Computed values

Fe2Pt2Al (C2/m) by MACE-MPA-0 (machine-learned potential) → incompressibility 188 GPa
MgRhPdGa (F-43m) by PET-OMAD-S (machine-learned potential) → volume per atom 14.1 Å3/atom
Cs2NiF5 (P4/mmm), -3.6% [001] uniaxial strain, lateral dimensions fixed by DFT (PBEsol) → highest zone-center phonon frequency of the computed cell 564.7 cm⁻¹, largest local magnetic moment (spin contribution) 0.565 μB, ΔE vs. the undeformed cell 7.162 meV/atom, uniaxial stress σ (positive in tension) -3.323 GPa
TaPt2S3Te3 (Cm) by r2SCAN+D3(BJ) → ΔE_f -0.52 eV/atom
YIr4In (F-43m) by DFT (PBEsol) (remark: without LO-TO splitting) → highest-frequency Γ mode without LO–TO splitting 246 cm⁻¹
zinc silicate (I-42m), under uniaxial strain of +1% in the [001] direction by MACE-MPA-0 (machine-learned potential) → ΔE vs. the undeformed cell 0.217 meV/atom, uniaxial stress σ (positive in tension) 0.550 GPa
TiPd4 (I4/m), using the TiCu4 cell parameters by DFT (PBEsol) → N(E) within ~0.2 eV of E_F 0.864 states/eV per atom, orientationally averaged unscreened plasma frequency 3.170 eV, in-plane Drude plasma frequency 3.156 eV, intraband plasma energy for polarisation parallel to the c axis 3.197 eV, (ρλ)_avg over directions 12.68 10⁻¹⁶ Ω m², in-plane ρλ product 13.63 10⁻¹⁶ Ω m²
InGa3NP2As (Pmm2) by hybrid DFT (HSE06) → ΔE_f -0.33 eV/atom
Na2CaHfTe4 (P2/m), under biaxial strain of -2.4% in the (001) plane by hybrid DFT (HSE06) (remark: without LO-TO splitting) → highest-frequency Γ mode without LO–TO splitting 220 cm⁻¹
InAlBAs3 (Pmn2_1) by TASK → reciprocal of the direction-averaged inverse hole effective mass 0.173 m0
BaAlGa2Si (I4mm) by TM → volume per atom 21.4 Å3/atom
LuScAu2O6 (P2/m) by hybrid DFT (HSE06) → volume per atom 13.4 Å3/atom
Ti6Al3C2N (Cm), -2.4% biaxial strain in the (010) plane by DFT (PBEsol) (remark: without LO-TO splitting) → highest-frequency Γ mode without LO–TO splitting 733 cm⁻¹
TiAuIn2 (P4/mmm), under uniaxial strain of -2.4% in the [001] direction by hybrid DFT (HSE06) → N(E) within ~0.2 eV of E_F 0.431 states/eV per atom, mean carrier speed at the Fermi energy 5.257 10⁵ m/s, ΔE vs. the undeformed cell 3.657 meV/atom, uniaxial stress σ (positive in tension) -2.797 GPa
MgSnPbTe3 (Imm2) by DFT (r2SCAN) → ρ_calc 6.457 g/cm3, average distance from each atom to its closest neighbor 3.057 Å, lattice parameter a 4.435 Å, unit-cell parameter b 6.358 Å, unit cell dimension c 13.37 Å, mean Mg-site bond distance (CN = 6) 3.062 Å
Ga3BP4 (P-4m2), +2.25% biaxial (001) strain at constant perpendicular cell length by OFR2 → ΔE vs. the undeformed cell 10.80 meV/atom, mean in-plane stress σ_∥ (positive = tensile) 4.356 GPa
MoTaAlC (P6_3mc) by r2SCAN+SOC → N(E) within ~0.2 eV of E_F 0.395 states/eV per atom
Ni2CuAl3 (Cmmm) by hybrid DFT (HSE06) → N(E) within ~0.2 eV of E_F 0.209 states/eV per atom, arithmetic mean of the Voigt and Reuss shear moduli 75.73 GPa, E_VRH 195.2 GPa, Poisson's ratio from the Hill-averaged bulk and shear moduli 0.289, isotropic aggregate V_P 6.549 km/s, polycrystalline shear wave velocity 3.569 km/s
Mg3Au2In (P4/mmm) by hybrid DFT (HSE06) → volume per atom 19.3 Å3/atom
ordered Mg0.5Zn0.5O (Pmmn), under biaxial strain of +1.5% in the (100) plane by DFT (r2SCAN) → lattice parameter a 2.976 Å, unit-cell parameter b 4.295 Å, unit cell dimension c 6.078 Å, ρ_calc 5.202 g/cm3, average distance from each atom to its closest neighbor 2.113 Å, smallest first-neighbour distance of oxygen 2.101 Å
Cu2ZnSiS4 (Pmn21) by hybrid DFT (HSE06) → volume per atom 18.3 Å3/atom; vs measured: volume 18.26 Å³/atom (296 K, diffraction)
Sc3ZnGa3Ge2 (P-62m) by DFT (r2SCAN) → bulk resistivity at room temperature 47.4 micro-ohm cm
WAgGa (P4/nmm) by DFT (PBEsol) → elastic constant C33 178.3 GPa, elastic constant C44 56.73 GPa, orientationally averaged unscreened plasma frequency 2.974 eV, in-plane Drude plasma frequency 3.291 eV, intraband plasma energy for polarisation parallel to the c axis 2.209 eV, (ρλ)_avg over directions 28.41 10⁻¹⁶ Ω m²
KCuO (I4/mmm), +3% biaxial (001) strain at constant perpendicular cell length by DFT (r2SCAN) → ΔE vs. the undeformed cell 9.226 meV/atom, mean in-plane stress σ_∥ (positive = tensile) 2.323 GPa
hexagonal cadmium telluride, under uniaxial strain of -1% in the [0001] direction by bond-order (force field) → minimum optical phonon frequency ω_min at the Γ point (imaginary modes negative) 46.58 cm⁻¹
ordered SnS1.5Te0.5 (P-3m1), +1% biaxial (0001) strain at constant perpendicular cell length by rVV10 → ΔE vs. the undeformed cell 2.012 meV/atom, mean in-plane stress σ_∥ (positive = tensile) 1.204 GPa
Hg3STe2 (Cmc2_1) by PET-OMAD-S (machine-learned potential) → ΔE_f -0.15 eV/atom
Al2WO6 (P-31m) by DFT (PBEsol) → static k value 24.2
CaAuZn2Sn (I4mm) by PET-MAD-S 1.6 (machine-learned potential) (remark: without LO-TO splitting) → highest-frequency Γ mode without LO–TO splitting 168 cm⁻¹
ordered Zr0.5Ti0.5Te2Br2 (C2) by rVV10 (remark: without LO-TO splitting) → highest-frequency Γ mode without LO–TO splitting 234 cm⁻¹
YGdAl4 (F-43m) by DFT (r2SCAN) → magnetic moment 1.31 Bohr magnetons per atom
ordered Sn0.125Si0.875 (Pmm2), pressure: 1.5 GPa by GFN1-xTB (tight binding) → volume per atom 22.6 Å3/atom